PET-MAD-S 1.6 (machine-learned potential) predicts that orthorhombic Se3 Y2 [Fddd] has an enthalpy of formation of -2.2 eV/atom.

PBEsol gives a trigonal Pt2 Rh1 Ru3(11-20) slab [P3m1] (film thickness 8.1 Å) a work function of 4.9 eV.

r2SCAN predicts that a cubic Cu1 In1 Nb1 Rh1(110) slab [F-43m] (film thickness 11.1 Å) has a mean nearest-neighbour (NN) spacing of 2.639 Å, a z<sub>max</sub> − z<sub>min</sub> of the slab's atomic positions of 9.299 Å and a min. internuclear distance of 2.559 Å.

GAM gives a substitutional Al impurity at the Ge site (next to 2 Ge, 7 Si, 3 Ti and 2 Zr) in monoclinic Ge3 Si5 Ti3 Zr1 [P2] (on 1 of 9 sublattice sites) (remark: doubtful: it includes the strain energy of another functional's geometry) an energy of substitution of 0.5 eV.

rVV10 gives a substitutional Sb impurity at the S site (site 2 of 2) in trigonal Hf2 S4 Se2 Ta1 [P-3m1] (on 1 of 16 sublattice sites) an energy of substitution of 3.1 eV.

HSEsol predicts that hexagonal Ta1 Ti2 [P6/mmm] has a DOS near E<sub>F</sub> (about ±0.2 eV) of 0.911 states/eV per atom and a mean magnitude of the group velocity on the Fermi surface of 3.733 10⁵ m/s.

AM05 gives a neutral N vacancy (next to 4 Ta) in Ta3NbC2N2 [P3m1] (32-atom cell) a DOS near E<sub>F</sub> (about ±0.4 eV) of 0.501 states/eV per atom.

PBEsol+D3(BJ) gives an orthorhombic Al1 Ca6 Mg5(100) slab [Immm] (film thickness 8.2 Å) a DOS near E<sub>F</sub> (about ±0.2 eV) of 0.868 states/eV per atom.

r2SCAN gives tetragonal Co2 Cu1 Ru1 [I-4m2] an a of 3.656 Å, a c of 7.230 Å, a calculated density of 9.706 g/cm^3, a mean nearest-neighbour (NN) spacing of 2.571 Å and a min. internuclear distance of 2.571 Å.

PBEsol predicts that trigonal Ba3 Fe1 O6 Sb2 [P-3m1] (remark: not the ground state) has a B<sub>0</sub> of 84 GPa.

HSE06 gives a neutral O monovacancy (site 2 of 4) in orthorhombic Ca1 O6 Pb1 Sn2 [Amm2] (30-atom host supercell, chemical potentials taken from the elemental phases) a ΔE<sub>f</sub> of 3.4 eV.

PBEsol gives a neutral Te monovacancy (site 1 of 2) in triclinic As1 Bi2 La6 Te3 [P-1] (36-atom host supercell, chemical potentials taken from the elemental phases) a ΔE<sub>f</sub> of 4.1 eV.

r2SCAN predicts that monoclinic Au1 Ca2 Pd1 [P2<sub>1</sub>/m] has a min. internuclear distance of 2.810 Å.

HSE06 predicts that a hexagonal Ge2 Ni3 Pd3 Si1(10-10) slab [P-62m] (film thickness 10.7 Å) has a work function of 4.6 eV.

PBEsol predicts that a tetragonal Al1 Cr1(101) slab [P4/nmm] (film thickness 10.6 Å) has a work function of 4.0 eV.

r²SCAN+rVV10 gives a neutral S vacancy (next to 1 Mn and 2 Sn) in Mn2SnS6 [C2/m] (27-atom cell) a total spin magnetic moment of the cell of 18 μ_B and a maximum site-projected spin moment of 3.632 μ_B.

HSE06 predicts that tetragonal Ag1 Al1 Cu1 S4 Tl1 [I-4] has a m<sub>e</sub>* of 0.19 m₀.

OFR2 predicts that Ir substituting for Rh (next to 12 Rh) in TaRh7 [Fm-3m] (1 in 28) has a DOS near E<sub>F</sub> (about ±0.4 eV) of 1.022 states/eV per atom.

HSE06 predicts that a tetragonal Ge4 Ni1(001) slab [P4/nbm] (film thickness 10.4 Å) has a DOS near E<sub>F</sub> (about ±0.2 eV) of 0.272 states/eV per atom.

HSE06 predicts that a substitutional Ga impurity at the Sn site (site 2 of 2) in rhombohedral Bi1 O6 Sn2 Ta1 [R3] (on 1 of 8 sublattice sites) has a calculated largest gap near E<sub>F</sub> of 1.223 eV, a calculated electronic gap between occupied and empty levels of 1.223 eV, a total spin magnetic moment of the cell of 1 μ_B and a maximum site-projected spin moment of 0.161 μ_B.

r2SCAN gives orthorhombic P1 S4 Sb1 [C222<sub>1</sub>] a V/N of 27 Å³ per atom. In the lab, P1 S4 Sb1 (P-1) shows a volume of 25.58 Å³/atom (293 K, diffraction).

r²SCAN+rVV10 gives a substitutional Cd impurity at the Hg site in rhombohedral Cr1 F6 Hg1 [R-3] (on 1 of 4 sublattice sites) a total spin magnetic moment of the cell of 8 μ_B.

r2SCAN gives a (001)-oriented film of Cr1 Pd4 (≈8-Å-thick layer) (remark: not the ground state) a work function of 4.8 eV.

PBEsol gives the (001) surface of LiRuO3 [Pnma] (7.5 Å film) a DOS near E<sub>F</sub> (about ±0.2 eV) of 0.406 states/eV per atom.